Calculated properties

crystal	symmetry	system	theory	calculated smallest valence-to-conduction band gap at the same k-point [eV]	expt.
InGa2P3	P3m1	-	HSE06@PBE	1.833	-
AlF3	Pm-3m	under biaxial strain of +1.5% in the (111) plane	PBEsol	8.168	unstrained AlF3 (R-3c): band gap 11.0 eV (approximate value)
HgZnS2	P3m1	P = 8 GPa	HSE06	0.797	-
AsF5	P6_3/mmc	-	r2SCAN+D3(BJ)	5.712	-
ideal β-cristobalite GeO2	-	under biaxial strain of +2% in the (110) plane	HSE06@PBE	3.946	unstrained GeO2 (rutile, P42/mnm): band gap 4.68 eV (10 K, optical absorption)
MgZnO2	C2/m	P = 2.5 GPa	PBEsol	2.411	MgZnO2 (alloy, P63mc): band gap 4.5 eV (film)
TiGeSi2O8	P3m1	P = 20 GPa	LDA	4.712	-
AlB3P4	P-43m	-	GW (G0W0 from PBEsol)	1.523	-
RbZn2BO3Cl2	R32	-	SCAN	4.715	-
rhombohedral BiAlO3	R3c	-	PBE	3.028	-
Mg4S2SeTe	Cmmm	-	PBE	1.010	-
Al2Ga2PSb3	Amm2	-	HSE06@PBE	0.791	-